When a (110)-oriented CsLiSeO4 surface [F-43m, no. 216] (11.5 Å slab) is calculated with DFT-PBEsol, the γ_surf is 0.21 J/m2.
When the (10-11) surface of ZrTa2Ir2Ga2 [R-3m] (7.4 Å film) is calculated with DFT-PBEsol, the γ_surf is 2.33 J/m2.
We ran DFT-HSE06 on an Ag dopant on a Ni site (next to 6 Al and 7 Ni) in Ni5Al3 [Cmmm, no. 65] (1-in-20 replacement) and found that its substitutional energy is 1.73 eV.
When V3Ag4 [Fmmm, no. 69] is calculated with SevenNet-l3i5 (machine-learned potential) (remark: doubtful: the cells may differ in a second way, such as a distortion that only some of them made, so their differences needn't come from the stated change), the V/N is 15.7 Å3/atom.
We ran DFT (LDA) on the (001) facet of aluminium (Al) [Fm-3m, no. 225] (12.0 Å slab) and found that its γ_surf is 1.08 J/m2. In the lab, Al (Fm-3m) shows a mean surface energy of 1.08 J/m² (polycrystal).
We ran DFT-r2SCAN on the (001) surface of UWC2 [Pnma] (5.5 Å film) and found that its γ_surf is 3.15 J/m2.
We ran HISS on a (100)-oriented K2CdCl4 surface [C2/m, no. 12] (22.9 Å slab) and found that its E_vac − E_CBM is 1.79 eV.
We ran HISS on a thin (100)-oriented layer of LaTaGe (slab thickness of about 8 Å, surface indexed in the ordered cell) (remark: doubtful: this k-mesh is coarse for a metal) and found that its electron work function is 3.38 eV.
We ran DFT-HSE06 on a Ge dopant on a W site in orthorhombic tungsten diphosphide (1-in-12 replacement) and found that its substitutional energy is 4.14 eV.
When YRu2AsP [Fmm2, no. 42] is calculated with MACE-MPA-0 (machine-learned potential), the V/N is 16.9 Å3/atom.
When a Hf dopant on a Sc site (11-fold site) in Sc6RuTe2 [P31m, no. 157] (1-in-18 replacement) is calculated with HISS (remark: doubtful: the cells may differ in a second way, such as a distortion that only some of them made, so their differences needn't come from the stated change), the density of states within about 0.4 eV of the Fermi energy is 0.553 states/eV per atom.
When FeCo3Rh4As8 [Cm, no. 8] is calculated with DFT-HSE06, the density of states within about 0.4 eV of the Fermi energy is 0.336 states/eV per atom.
When Cd9Se3Te5S [P31m] (middle pair) is calculated with OFR2, the calculated maximum gap around the Fermi energy is 0.515 eV and the calculated gap between the highest occupied and lowest unoccupied levels is 0.515 eV.
When a neutral Y vacancy in yttrium nickel borocarbide (YNi2B2C) [I4/mmm, no. 139] (30-atom cell, μ_i = μ_i(pure element)) is calculated with DFT-PBEsol, the defect formation enthalpy ΔH_f is 4.91 eV.
When Pb4SnSe5 [Immm, no. 71] is calculated with PET-OMat-S (machine-learned potential) (remark: without LO-TO splitting), the maximum zone-center phonon frequency (no LO-TO splitting) is 140 cm-1. Measurements on Pb0.8Sn0.2Se (alloy, Fm-3m) find a highest zone-centre phonon of 49 cm⁻¹ (film, 300 K, infrared reflectance).
When YRh2As2 [P4/nmm] is calculated with DFT-r2SCAN, the formation energy from the elements is -0.97 eV atom⁻¹.
When a (100)-oriented SrAu2SnS4 surface [I222, no. 23] (16.2 Å slab) is calculated with PBEsol+D3(BJ), the E_vac − E_VBM is 5.40 eV.
When the (010) surface of VCr5 [Cmmm] (18.0 Å film) is calculated with DFT (LDA) (remark: doubtful: it includes the strain energy of another functional's geometry), the γ_surf is 3.81 J/m2.
We ran HISS on a Hf dopant on an Y site in YIrSi [Pnma, no. 62] (with 6.25% hafnium) and found that its density of states within about 0.4 eV of the Fermi energy is 0.188 states/eV per atom.
We ran HISS on a (110)-oriented SrAg2Te2 surface [C2/c, no. 15] (9.7 Å slab) and found that its E_vac − E_CBM is 3.18 eV.
When a (110)-oriented FeAuZn surface [P4/nmm, no. 129] (8.3 Å slab) is calculated with HSE12s, the net magnetization is 1.06 μ_B/atom.
We ran DFT-PBEsol on neutral antisite Be on the Nb sublattice in Be12Nb [I4/mmm, no. 139] (52-atom supercell, Nb-rich conditions) and found that its defect formation enthalpy ΔH_f is 3.45 eV.
We ran HISS on the (010) surface of YHfNi2Al4 [Amm2] (10.1 Å film) (remark: doubtful: it includes the strain energy of another functional's geometry) and found that its γ_surf is 1.98 J/m2.
When As substituting for O (site 1 of 2) in hexagonal BaTiO3 [P63/mmc] (1 in 18) is calculated with optPBE-vdW (remark: doubtful), the total spin magnetic moment of the cell is 0.270 μB and the largest local spin magnetic moment μ_spin is 0.082 μB.